Simulation summary

crystal; space group; system; theory; calculated energy gap [eV]; experiment
Pb2In2O5; Ima2; -; PBEsol+D3(BJ); 0.9; -
AgTlSe; Pnma, No. 62; -; DFT-PBEsol; 0.5; -
ordered Hf0.5Zr0.5O2; R-3m, No. 166; -; revTPSS; 3.5; -
β-Mo2N; -; -; rev-vdW-DF2; 0.0; Mo2N (phase not stated): band gap = 0 eV (a metal, no gap)
CdB4Ge; Pmmm, No. 47; -; r2SCAN+rVV10; 0.0; -
Co2Ag; I4/mmm, No. 139; biaxial ε_∥ = -2.4%, (001) plane; DFT-PBEsol; 0.0; -
Mo2S3Se; P3m1; +2.4% uniaxial strain along [1-100]; HSE06@PBE; 1.1; Mo2S3Se (alloy, P63/mmc): optical gap = 1.79 eV (1 layer, photoluminescence)
AgCuTa2O6; R32, No. 155; -; DFT-HSE06; 2.1; -
YNi2Si2; I4/mmm, No. 139; -; PW91; 0.0; -
Ni8In2Se; P4/mmm, No. 123; -; DFT (LDA); 0.0; -
hcp Sr; -; -; DFT-PBE; 0.0; Sr (phase not stated): band gap = 0 eV (metallic, no gap)
SnMgO2; P4mm, No. 99; -; PBE0@PBE; 2.9; -
AlTaO4; P-4m2, No. 115; -; GW (G0W0 from PBE); 4.4; -
wurtzite GaN; P63mc, No. 186; -; DFT (LDA); 1.9; band gap = 3.39 eV (bulk)
LiOH; P4/nmm, No. 129; uniaxially strained by -1.5% along [100]; GW (G0W0 from PBE); 7.5; -
ordered Al0.5Ga0.5Sb0.5As0.5; Cm, No. 8; -; DFT-r2SCAN; 0.3; -